Calculated properties

At the r²SCAN+rVV10 level, Cr2SeSBr2 (Pmm2, No. 25) shows an electron DOS mass of 2.70 m_0, a lightest principal electron mass of 0.20 m_0, an effective electron mass m_n* in the direction of largest mass of 23.71 m_0, an interband spacing to the next-higher band at the electron band edge of 0.19 eV, a density of states effective mass of holes m_dh of 1.26 m_0 and a hole effective mass in the lightest direction of 0.24 m_0.
According to DFT (PBEsol), SrHg2Sn2 (I4/mmm, No. 139) has a density of 8.69 g/cm^3 and a N(E_F) of 0.27 per eV per atom.
At the r2SCAN meta-GGA level, Bi12PoO20 (I23, No. 197) shows a calculated minimum vertical gap between the valence and conduction bands of 2.42 eV.
According to r²SCAN+rVV10, CrSe (Cccm) has an average volume per atom of 22.1 Å^3/atom. Experiment gives CrSe (P63/mmc) a volume of 17.69 Å³/atom (diffraction).
At the r²SCAN+rVV10 level, La2C2Cl (C2/c, No. 15) shows a current spin polarisation (positive for majority spin) of 0.0 %, a Fermi velocity (RMS average) of 4.93 10⁵ m/s, a minimum plasma frequency over all directions of 0.53 eV, a resistivity–mean free path product of 38.3 10⁻¹⁶ Ω m², a best-axis ρλ product of 17.9 10⁻¹⁶ Ω m² and a resistivity scaling figure of merit ρ_0 × λ (worst axis) of 699.6 10⁻¹⁶ Ω m².
At the phonons alone in r²SCAN, at 300 K level, CaCu4In (F-43m, No. 216) shows an electron mean free path λ at room temperature (r2SCAN) of 9.1 nm.
According to HSE06 hybrid DFT, kieserite-type MgSeO4·H2O has a calculated band gap of 5.88 eV.
According to r²SCAN+rVV10, Na4Te3 (R-3m, No. 166) has a calculated Kane energy at the minimum direct band gap of 0.00 eV.
According to r²SCAN+D4, LaAgSeCl2 (Cmcm, No. 63) has an E_compound − E_competing phases of 96 meV/atom.
According to DFT (PBEsol), MgRuGe (I4mm, No. 107) has an electron-phonon resistivity at room temperature along the direction of highest conductivity of 29.19 μΩ-cm, an electrical resistivity anisotropy ratio (max/min) of 1.68, a phonon-limited electrical resistivity at 77 K from the Ziman formula of 6.47 μΩ-cm, a temperature coefficient of the phonon-limited resistivity at room temperature of 0.36 % per K, a Drude scattering time τ at room temperature of 37.6 fs and a plasma frequency (PBEsol) of 1.80 eV.
According to r²SCAN, from the optical spectrum, Mg2CuAl3 (R-3m, No. 166) has a free-carrier plasma energy of 7.31 eV.
At the r2SCAN meta-GGA level, Mg2InB3 (R-3m, No. 166) shows a magnetization M of 0.00 μ_B/atom.
According to r²SCAN, of the electrons alone, at long wavelengths, Cs6HgSe4 (P63mc, No. 186) has a birefringence of 0.017 and a n of 2.026.
At the DD-r²SCANH with spin-orbit coupling level, fluorite-type plumbous fluoride shows an offset of the lowest direct gap above the band gap computed with DD-r²SCANH of 0.13 eV.
According to r2SCAN meta-GGA, SrPb2Sb2 (P-3m1, No. 164) has an enthalpy of formation of -0.55 eV atom⁻¹.
At the r2SCAN meta-GGA level, full-Heusler Ru2MnSb shows a calculated band gap of 0.00 eV.
At the r²SCAN+D4 level, BiAlTe (P3m1, No. 156) shows an average volume per atom of 34.7 Å^3/atom.
At the r2SCAN meta-GGA level, LiMoO2(PO4) (P1, No. 1) shows an enthalpy of formation of -2.26 eV atom⁻¹.
According to a learned potential, at 300 K with vibrations, on a structure that the potential relaxed and DFT didn't, Cu5Te2Br (P212121, No. 19) has a V(300 K) from an ML potential including phonons of 19.28 Å^3/atom.
According to r2SCAN meta-GGA, SrIn6Bi (P4/mmm, No. 123) has a density of 7.24 g/cm^3, a cohesive energy (E_coh) of 2.53 eV atom⁻¹ and a N(E_F) of 0.48 per eV per atom.
According to r²SCAN+rVV10, KNa4LiBi2 (R-3m, No. 166) has a calculated band gap of 0.48 eV.
According to the static χ⁽²⁾, static, by perturbation theory, CsSbAsF7 (P-1, No. 2) has a static SHG d_max (parallel polarizations) of 0.00 pm/V and a powder-averaged static SHG coefficient of 0.00 pm/V.
According to r2SCAN meta-GGA, Li3PdTl2 (P4/mmm, No. 123) has a magnetization M of 0.00 μ_B/atom.
At the r2SCAN meta-GGA level, lithium magnesium borate (C2/c, No. 15) shows an enthalpy of formation of -2.71 eV atom⁻¹.
According to r²SCAN+D3, Lu2SbHO2 (Fmm2) has an average volume per atom of 15.5 Å^3/atom.
According to r²SCAN+D4, BSeBr (Cc, No. 9) has a density of 3.61 g/cm^3 and an E_compound − E_competing phases of 57 meV/atom.
According to DFT (PBEsol), rhodium monohydride (P42/mmc, No. 131) (remark: the magnetic order is undecided) has a maximum local magnetic moment of 0.27 μB, a spontaneous magnetization of 0.25 T, a magnitude of the spin polarisation of the Fermi-level density of states of 8 % and a min(E_non-FM) − E_FM of 2 meV per magnetic atom.
At the r2SCAN meta-GGA level, Zr2Se3 (C2/c, No. 15) shows an enthalpy of formation of -1.54 eV atom⁻¹.
At the r2SCAN meta-GGA level, Cs2Na2HgSe2 (P3m1, No. 156) shows an average volume per atom of 40.5 Å^3/atom.
According to r2SCAN meta-GGA, strontium thiocyanate (C2/m, No. 12) has an optical dielectric constant of 3.09, a lowest optical phonon frequency at Γ of -11 cm⁻¹ and a wavenumber of the highest vibrational mode at the Brillouin zone center with TO–LO splitting of 2136 cm⁻¹.
At the r²SCAN+rVV10 with independent particles and HSE06's gap level, AgI2 (C2/m, No. 12) shows an IPA optical dielectric constant of 5.46, a polarization-dependent absorption edge shift of 0.14 eV, a maximum theoretical power conversion efficiency (PCE) of a solar absorber layer 500 nm thick of 10.8 % and an absorption coefficient at 589 nm of 0.07 per μm.
According to r²SCAN+rVV10, Tl4(I2)(IO3)2I2 (P-1, No. 2) has an average volume per atom of 26.1 Å^3/atom.